DFT results

According to hybrid DFT (HSE06), FrNS3 [R3m] has a mean atomic volume of 33.4 Å^3/atom. At the hybrid DFT (HSE06) level, Pt4LaCa [#71] shows a mean atomic volume of 22.3 Å^3/atom. At the PBEsol+D3 level, AuSr2Sb [#225] shows a mean atomic volume of 29.0 Å^3/atom. At the DFT (LDA) level, Mo shows a mean atomic volume of 15.1 Å^3/atom. Experimentally, it has a volume of 15.57 Å³/atom (diffraction). According to DFT-PBEsol, AlCuMg2Se4 [#121] (+1.5% biaxial strain in the (100) plane) has a mean atomic volume of 23.8 Å^3/atom. According to DFT (r2SCAN), ZnV2O6 [Amm2] has a mean atomic volume of 14.8 Å^3/atom. As measured, ZnV2O6 (C2) has a volume of 11.07 Å³/atom (diffraction). At the DFT-PBEsol level, AlCrCu2O4 [#12] shows a mean atomic volume of 10.2 Å^3/atom. According to DFT-PBEsol, GaAl6As5Bi2 [R3m] has a mean atomic volume of 25.2 Å^3/atom.